Computed values

formula	space group	case	theory	remark	result	measured
Se	R-3m	at 1.5 GPa	SCAN+rVV10	-	refractive index at 193 nm 1.596; extinction coefficient at 193 nm 1.144	Se (amorphous) at ambient pressure: refractive index 2.5 (298 K, zero-frequency limit, electronic part only)
MoRuIrO$_{6}$	P3m1	-	LDA	-	net magnetic moment 0.19 μB/atom	-
Mg12Ag2AlGa	Cmmm	-	LDA	-	density of states within about 0.4 eV of the Fermi level 0.377 states/eV per atom	-
Ca4PBiS	I4mm	at 1 GPa	r2SCAN	-	calculated smallest direct gap 1.324 eV	-
FeGa$_{4}$	P4/mmm	-	PBEsol	-	volume 16.4 Å³/atom	-
Sr$_{3}$MnFeO$_{7}$	Cmcm	-	HSE12s	not the ground state	calculated band gap 0.00 eV	-
baddeleyite-type TaNO	-	P = 10 GPa	r2SCAN	-	volume 10.3 Å³/atom	TaNO (P21/c) at ambient pressure: volume 10.76 Å³/atom (diffraction)
Sc$_{4}$RhCo$_{2}$Hg	R$\bar{3}$m	under biaxial strain of +2.4% in the (0001) plane	r2SCAN	doubtful	energy relative to the unstrained cell 11.12 meV/atom; mean in-plane stress, positive in tension 4.203 GPa	-
C6Cl4F8N2O6	P-1	-	r2SCAN	doubtful	hole mass (harmonic mean over directions) 2.658 m_e	-
C5H10N2NiO8	P-1	at 4 GPa	BEEF-vdW	-	lowest optical phonon at the zone centre (negative if imaginary) 49.81 cm⁻¹	-
Cs$_{2}$SiH$_{6}$	Fm$\bar{3}$m	-	PBEsol	-	elastic constant C44 10.10 GPa; Poisson's ratio (Hill average) 0.290; longitudinal speed of sound in a polycrystal 3.057 km/s; transverse speed of sound in a polycrystal 1.663 km/s; elastic Debye temperature 219.2 K	-
Mn2MoN	R3m	-	N12	-	formation energy -0.11 eV/atom	-